Calculated properties

With PET-OMat-S (machine-learned potential), we obtain for CuIn2SnO6 (P-6m2) (at 10 GPa) a mean atomic volume of 12 Å³ per atom.
Calculations on In2GaAlS6 (Cm) with SevenNet-0 (machine-learned potential) yield a mean atomic volume of 22 Å³ per atom.
With PET-MAD-S 1.6 (machine-learned potential), we obtain for Sn2GeSeTe2 (P-3m1, no. 164) (-1% biaxial strain in the (10-10) plane) a mean atomic volume of 28 Å³ per atom.
With DFT-PBEsol, we obtain for Ga2Tl2SeTe3 (Pma2, no. 28) a mean atomic volume of 29 Å³ per atom.
With PET-OMat-S (machine-learned potential), we obtain for SnGe3Si2N8 (Pm) (+1% biaxial strain in the (001) plane) a mean atomic volume of 13 Å³ per atom.
Calculations on PbTiBr6 (P312) with vdW-DF-C09 yield a mean atomic volume of 31 Å³ per atom.
Calculations on GaAlPSb (P3m1) with PBE+D3 yield a mean atomic volume of 25 Å³ per atom.
Calculations on cubic perovskite lead metastannate (Pm-3m, no. 221) with DFT-PBE yield a mean atomic volume of 14 Å³ per atom. In experiments on PbSnO3 (Fd-3m), the volume is 15.39 Å³/atom (diffraction).
Calculations on the niobium tungsten molybdenum sulfide NbWMoS6 (Cm, no. 8) (-1.5% biaxial strain in the (010) plane) with PBE+D3(BJ) yield a mean atomic volume of 17 Å³ per atom.
Calculations on the strontium zirconium titanium oxide Sr2ZrTiO6 (I4/m, no. 87) with DFT-PBE yield a mean atomic volume of 13 Å³ per atom.
Calculations on the Pd-Pt-Ni compound PdPtNi6 (P4/mmm, no. 123) with PET-OMat-S (machine-learned potential) yield a mean atomic volume of 12 Å³ per atom.
Calculations on SrSnTe3 (P63/mmc) with DFT-PBE yield a mean atomic volume of 35 Å³ per atom.
Calculations on SrBaZr2O6 (Fm-3m) with PET-OMat-S (machine-learned potential) yield a mean atomic volume of 15 Å³ per atom.
With DFT-PBE, we obtain for hafnium monosilicide (P6_3/mmc, no. 194) (at 1.5 GPa) a mean atomic volume of 20 Å³ per atom. Experimentally, HfSi (Pnma) at ambient pressure has a volume of 16.97 Å³/atom (diffraction).
With DFT-PBE, we obtain for DyNiP (P63/mmc) a mean atomic volume of 17 Å³ per atom.
With MACE-MPA-0 (machine-learned potential), we obtain for magnesium metastannate (R-3, no. 148) (R-3 order with 38% unlike pairs) a mean atomic volume of 12 Å³ per atom.
With PET-OMat-S (machine-learned potential), we obtain for the Ru-Rh-Co-Al compound Ru3RhCo2Al6 (Cmmm, no. 65) (+1.6% biaxial strain in the (001) plane) a mean atomic volume of 13 Å³ per atom.
With DFT (LDA), we obtain for the Sc-Cu-Ag-Al compound Sc4CuAgAl2 (P4/mmm, no. 123) a mean atomic volume of 18 Å³ per atom.
Calculations on MoVNb2Ta2N6 (P-6, no. 174) with DFT-PBEsol yield a mean atomic volume of 11 Å³ per atom.
With EAM (force field), we obtain for the Pt-Ni compound PtNi2 (P2/m, no. 10) (+1.5% biaxial strain in the (001) plane) a mean atomic volume of 12 Å³ per atom.
Calculations on SnCs4PBr3 (P-6m2, no. 187) with DFT-PBE yield a mean atomic volume of 52 Å³ per atom.
With GFN1-xTB (tight binding), we obtain for HfTi3O8 (Cm) (at 5 GPa) a mean atomic volume of 11 Å³ per atom.
Calculations on the rubidium silver antimonide Rb2AgSb (Cmcm, no. 63) (+1.6% biaxial strain in the (100) plane) with DFT-PBEsol yield a mean atomic volume of 38 Å³ per atom.
With SevenNet-l3i5 (machine-learned potential), we obtain for the lanthanum titanium ruthenium oxide La2TiRuO6 (P4/mmm, no. 123) (at 6 GPa) a mean atomic volume of 12 Å³ per atom.
With revPBE, we obtain for the indium gallium telluride In2GaTe3 (P-3m1, no. 164) a mean atomic volume of 30 Å³ per atom.
With DFT (LDA), we obtain for Sn3SiGe2 (Imm2, no. 44) (-2% biaxial strain in the (001) plane) a mean atomic volume of 26 Å³ per atom.
Calculations on cubic perovskite cesium lead tribromide with DFT-PBEsol yield a mean atomic volume of 41 Å³ per atom. As measured, it has a volume of 40.45 Å³/atom (diffraction).
Calculations on zincblende aluminium phosphide (F-43m, no. 216) with DFT-PBE yield a mean atomic volume of 21 Å³ per atom.
Calculations on HfLi4CO6 (C2, no. 5) with MACE-MPA-0 (machine-learned potential) yield a mean atomic volume of 11 Å³ per atom.
With PET-OMAD-S (machine-learned potential), we obtain for ordered Sc0.5Al0.5N (R-3m, no. 166) (at 12 GPa) a mean atomic volume of 9 Å³ per atom.
With MACE-MPA-0 (machine-learned potential), we obtain for GeV2C2Sn (P3m1, no. 156) a mean atomic volume of 15 Å³ per atom.
With DFT-PBEsol, we obtain for the molybdenum aluminum germanide MoAlGe (P3_212, no. 153) a mean atomic volume of 15 Å³ per atom.